Measurements on unstrained WC (P-6m2) find a volume of 10.32 Å³/atom (diffraction). WC (space group P63mc) (+2.4% biaxial strain in the (0001) plane) was studied in PBE, where its volume equals 12.5 Å³/atom.
GaGe2SbTe5 (space group P3m1) was studied in rev-vdW-DF2, where its volume equals 28.4 Å³/atom.
Within r²SCAN, Na2PtC2 (space group P-3m1) is found to have a volume of 17.9 Å³/atom.
Measurements on unstrained Cd (P63/mmc) find a volume of 21.59 Å³/atom (diffraction). Within PBE, hexagonal close-packed Cd (-2% biaxial strain in the (0001) plane) is found to have a volume of 22.1 Å³/atom.
CaIn2 (space group P6_3/mmc) (-1.2% biaxial strain in the (0001) plane) was studied in MACE-MPA-0 (machine-learned potential), where its volume equals 26.8 Å³/atom.
In the lab, Si (Ia-3) shows a volume of 18.26 Å³/atom (diffraction). Si (space group Ia-3) was studied in r²SCAN, where its volume equals 18.3 Å³/atom.
Within PET-OMat-S (machine-learned potential), Fe6AlPN2 (space group I-42m) is found to have a volume of 10.2 Å³/atom.
When unstrained Ge (Fd-3m) is measured, the volume is 22.63 Å³/atom (298 K, diffraction). hexagonal-diamond Ge (-1.5% uniaxial strain along [11-20]) was studied in PBEsol, where its volume equals 22.6 Å³/atom.
TaWN2 (space group P3m1) (+1.5% biaxial strain in the (0001) plane) was studied in SevenNet-0 (machine-learned potential), where its volume equals 12.8 Å³/atom.
Within PBEsol, W3MoSi8 (space group P2/m) (-1.5% biaxial strain in the (010) plane) is found to have a volume of 13.1 Å³/atom.
ordered Cd1.5Mg0.5GeO3 (space group P4mm) was studied in rVV10, where its volume equals 15.2 Å³/atom.
YbReMnSb2 (space group P3m1) (at 4 GPa) was studied in PBE, where its volume equals 21.9 Å³/atom.
ZrVWC2 (space group R3m) (+1.2% biaxial strain in the (0001) plane) was studied in PBEsol, where its volume equals 12.2 Å³/atom.
As measured, NbN (Fm-3m) has a volume of 10.52 Å³/atom (diffraction). Within PET-OMAD-S (machine-learned potential), NbN (space group P63mc) is found to have a volume of 12.8 Å³/atom.
Measurements on NdFeO3 (Pnma) at ambient pressure find a volume of 11.82 Å³/atom (293 K, diffraction). NdFeO3 (space group Pm-3m) (at 15 GPa) was studied in PBEsol (remark: not the ground state), where its volume equals 10.0 Å³/atom.
Within PBEsol, SnSi2Ge3 (space group P3m1) (-1% uniaxial strain along [0001]) is found to have a volume of 23.5 Å³/atom.
wurtzite SiGe (space group P63mc) was studied in GFN1-xTB (tight binding), where its volume equals 23.2 Å³/atom.
Within MEAM (force field), MnCoNi6 (space group P4/mmm) (+1.6% biaxial strain in the (001) plane) is found to have a volume of 11.3 Å³/atom.
Within rev-vdW-DF2, Pb2Si3C4Ge (space group P3m1) (+1.5% biaxial strain in the (0001) plane) is found to have a volume of 15.6 Å³/atom.
ordered Hg0.25Mg0.75S0.5Se0.5 (space group P3m1) (-1% biaxial strain in the (11-20) plane) was studied in LDA, where its volume equals 24.7 Å³/atom.
HfRu2NiSi4 (space group Pm) was studied in PBEsol, where its volume equals 14.1 Å³/atom.
Measurements on unstrained LaAlO3 (Pm-3m) find a volume of 11.11 Å³/atom (diffraction). Within PBEsol, cubic LaAlO3 (-3% uniaxial strain along [001]) is found to have a volume of 10.5 Å³/atom.
CdCuO2 (space group P4/mmm) was studied in MACE-MPA-0 (machine-learned potential), where its volume equals 12.0 Å³/atom.
ordered Al0.25In0.25Ga0.5Sb (space group P-4m2) (-1.5% biaxial strain in the (100) plane) was studied in PBE, where its volume equals 31.0 Å³/atom.
Experimentally, unstrained LiI (Fm-3m) has a volume of 27.00 Å³/atom (diffraction). Within PET-MAD-S 1.6 (machine-learned potential), hexagonal LiI (-0.75% biaxial strain in the (0001) plane) is found to have a volume of 32.4 Å³/atom.
ordered Na0.5Li0.5Si (space group Imm2) was studied in MACE-MPA-0 (machine-learned potential) (remark: doubtful: it relaxed to a cell whose proportions differ from the given one's by over 8%), where its volume equals 23.7 Å³/atom.
Within PBEsol, L10 NiCu (+4.5% biaxial strain in the (100) plane) is found to have a volume of 11.4 Å³/atom.
Within PBE, TiSb (space group P6_3/mmc) is found to have a volume of 21.8 Å³/atom.
Within PBE, WZn3 (space group Pm-3m) is found to have a volume of 14.2 Å³/atom.
ordered BaZr0.5Ti0.5O3 (space group P4/mmm) (-1.5% biaxial strain in the (001) plane) was studied in PET-OMat-S (machine-learned potential), where its volume equals 13.9 Å³/atom.
Co3Ni2Si10 (space group R-3m) was studied in LDA, where its volume equals 12.4 Å³/atom.
Experimentally, unstrained CuInSe2 (I-42d) has a volume of 24.26 Å³/atom (diffraction). CuInSe2 (space group P3m1) (+1% biaxial strain in the (0001) plane) was studied in PBEsol, where its volume equals 24.4 Å³/atom.